formula  symmetry  system  functional  remark  result  measured
antiperovskite MgCo₃C  Pm3̄m  -  MACE-MPA-0 (machine-learned potential)  -  energy of formation -0.07 eV/atom  -
PbAu₃Sr₂  R3̄m  in the Sr₂Au₃Ge lattice  HISS  -  calculated band gap 0.00 eV  -
PdPt₆Ti  P4/mmm  at 10 gigapascals  rMS-RPBEl  -  density of states within about 0.2 eV of the Fermi level 0.851 states/eV per atom  -
indium monosulfide  R3m  in the InSe lattice  HLE17  -  calculated smallest direct gap 1.024 eV  unstrained InS (orthorhombic, Pnnm): smallest direct gap = 2.58 eV (single crystal, 10 K, optical absorption)
half-Heusler SnAuSc  -  uniaxial ε_[001] = -3%, ε_⊥ = 0  HSE06  -  calculated band gap 0.21 eV  -
ScIr2Ga2  I4/mmm  on the lattice of LaIr2Ga2  PBEsol  -  mean distance to the nearest neighbour 2.635 Å; mean distance from the Sc site to its 16 nearest neighbours 3.286 Å  -
VCo2  Immm  on the lattice of WCo2  AM05  -  net moment 0.52 μB/atom  -
GaZnPd₄Sc₂  P4/mmm  -  MACE-MPA-0 (machine-learned potential)  -  lowest optical phonon at the zone centre (negative if imaginary) 37.11 cm⁻¹  -
PbSn₃Si₂  Imm2  (100) in-plane biaxial strain of +2.4%  r²SCAN  without LO-TO splitting  top optical phonon 314 cm-1  -
Ta₈SiGe₃  P422  -  PBEsol  -  energy of formation -0.40 eV/atom  -
K2LiScI2Br4  I4/m  +0.75% biaxial strain in the (110) plane  r²SCAN  -  static permittivity 13.3  -
BiCu₂LiS₄  I4̄2m  -  LDA  -  density of states within about 0.4 eV of the Fermi level 0.533 states/eV per atom  -
Cu3In  Pm-3m  -  SG4  -  density of states within about 0.2 eV of the Fermi level 0.292 states/eV per atom; mean Fermi velocity 11.26 10⁵ m/s; Drude plasma energy (mean over directions) 8.805 eV; resistivity times mean free path, ρλ (mean over directions) 7.596 10⁻¹⁶ Ω m²  -
Sn₃GeS₂Se₆  P3m1  -2.4% axial strain in the [11̄00] direction  rVV10  -  lowest optical phonon at the zone centre (negative if imaginary) 15.44 cm⁻¹  -
HfTa2Nb3C6  P4mm  -  PET-MAD-S 1.6 (machine-learned potential)  -  energy of formation -0.78 eV/atom  -
MoW₃  Immm  -  HISS  -  calculated band gap 0.00 eV  -